Computed values

| Crystal | Space group | System | Method | Remark | Result | experiment |
|---|---|---|---|---|---|---|
| orthorhombic C$_4$H$_{10}$NO$_5$Re | Pca2$_1$ | under 0.5 GPa pressure | HSEsol+SOC | - | theoretical lowest direct band-gap energy E$_{dir}$ 5.252 eV | - |
| triclinic Cd$_2$NiC$_{10}$N$_4$O$_8$H$_{14}$Cl$_4$ | P$\bar{1}$ | - | DSH | doubtful: the run may have ended in a false, metastable or unconverged electronic or spin state | theoretical lowest direct band-gap energy E$_{dir}$ 6.208 eV; maximum local spin moment 0.030 μB | - |
| monoclinic La$_4$SnPbO$_{10}$ | P2/m | +1.5% [010] uniaxial strain | DFT-r2SCAN | - | theoretical lowest direct band-gap energy E$_{dir}$ 1.648 eV | - |
| wurtzite-stannite Cu2CdGeS4 | Pmn21 | +1.6% uniaxial strain along [001], other dimensions held | DFT-HSE06 | - | theoretical lowest direct band-gap energy E$_{dir}$ 1.719 eV; strain energy 1.774 meV/atom; axial stress under uniaxial loading (tensile positive) 2.109 GPa | unstrained Cu2CdGeS4 (orthorhombic wurtzite-like, Pmn21): band gap = 2.05 eV (quoted from earlier experiment) |
| triclinic ordered AgInSe$_{1.25}$S$_{0.75}$ | P1 | - | GW (G0W0@r2SCAN) | - | theoretical lowest direct band-gap energy E$_{dir}$ 0.961 eV | - |
| monoclinic C$_6$H$_6$Se$_4$ | P2$_1$ | under 1.5 GPa pressure | PBEsol+D3(BJ) | - | theoretical lowest direct band-gap energy E$_{dir}$ 0.755 eV | - |
| tetragonal Mn$_2$GeSe$_4$ | I$\bar{4}$2m | - | HSE12s | - | theoretical lowest direct band-gap energy E$_{dir}$ 2.409 eV; harmonic mean of the directional hole effective masses 0.606 mₑ; maximum local spin moment 4.445 μB | - |
| tetragonal ordered Sc$_{0.5}$Ga$_{0.25}$Al$_{0.25}$N | I$\bar{4}$ | +1.5% [110] uniaxial strain | GW (G0W0@HSE06) | - | theoretical lowest direct band-gap energy E$_{dir}$ 4.442 eV | - |
| rhombohedral Ga$_7$PAs$_4$Sb$_2$ | R3m | - | DFT-HSE06 | - | theoretical lowest direct band-gap energy E$_{dir}$ 0.264 eV | - |
| orthorhombic C$_2$Cl$_4$N$_3$P | Cmcm | biaxial ε$_∥$ = -0.5%, (001) plane | M06-2X | - | theoretical lowest direct band-gap energy E$_{dir}$ 7.555 eV | - |
| BaCa4Te3Se2 | Cm | -1.2% biaxial strain in the (010) plane | DFT-r2SCAN | - | theoretical lowest direct band-gap energy E$_{dir}$ 2.465 eV | - |
| monoclinic calcium tellurite | P2$_1$/c | - | DFT-HSE06 | - | theoretical lowest direct band-gap energy E$_{dir}$ 4.799 eV | - |
| CsCaI3 | Cmcm | on the lattice of CsPbI3 | PBEsol0 | - | theoretical lowest direct band-gap energy E$_{dir}$ 5.170 eV | - |
| KAgCdS2 | P2/c | - | DFT-HSE06 | - | theoretical lowest direct band-gap energy E$_{dir}$ 3.413 eV | KAgCdS2 (alloy, P-3m1): band gap = 1.92 eV (diffuse reflectance) |
| tetragonal Sr$_2$Ca$_2$Bi$_2$Se | I4/mmm | under 2 GPa pressure | DFT-HSE06 | - | theoretical lowest direct band-gap energy E$_{dir}$ 1.054 eV; optical transition energy (median) 3.199 eV | - |
| LiTaS3 | Pnma | +3% biaxial strain in the (010) plane, other dimensions held | CAM-B3LYP | - | theoretical lowest direct band-gap energy E$_{dir}$ 4.603 eV | - |
| triclinic C$_{18}$H$_{10}$Cl$_2$O$_2$S$_2$ | P$\bar{1}$ | -2.4% [100] uniaxial strain | HSE06+D3(BJ) | - | theoretical lowest direct band-gap energy E$_{dir}$ 2.003 eV | unstrained C18H10Cl2O2S2 (P-1): optical gap = 2.08 eV (295 K, optical spectroscopy) |
| triclinic ordered RuAsTe$_{0.5}$Se$_{0.5}$ | P$\bar{1}$ | - | revM11 | - | theoretical lowest direct band-gap energy E$_{dir}$ 6.331 eV | - |
| monoclinic ordered In$_{0.4}$Ga$_{0.6}$P$_{0.8}$Sb$_{0.2}$ | Cm | +2.4% [010] uniaxial strain | LAK | - | theoretical lowest direct band-gap energy E$_{dir}$ 1.518 eV | - |
| monoclinic BaPbIn$_4$O$_8$ | Pm | - | DD-PBE0 | - | theoretical lowest direct band-gap energy E$_{dir}$ 4.078 eV | - |
| rhombohedral ordered Hf$_{0.6}$Ti$_{0.4}$O$_2$ | R$\bar{3}$m | - | TM | - | theoretical lowest direct band-gap energy E$_{dir}$ 2.013 eV | - |
| W3S4Se2 | P3m1 | - | HSE06+D3(BJ) | - | theoretical lowest direct band-gap energy E$_{dir}$ 1.450 eV | - |
| rhombohedral NaScS$_2$ | R$\bar{3}$m | -3% [11$\bar{2}$0] uniaxial strain | GW (G0W0@HSE06) | - | theoretical lowest direct band-gap energy E$_{dir}$ 4.492 eV | - |
| hexagonal ScIn$_3$C$_3$ | P6$_3$/mmc | - | evGW0@r2SCAN | - | theoretical lowest direct band-gap energy E$_{dir}$ 0.882 eV | - |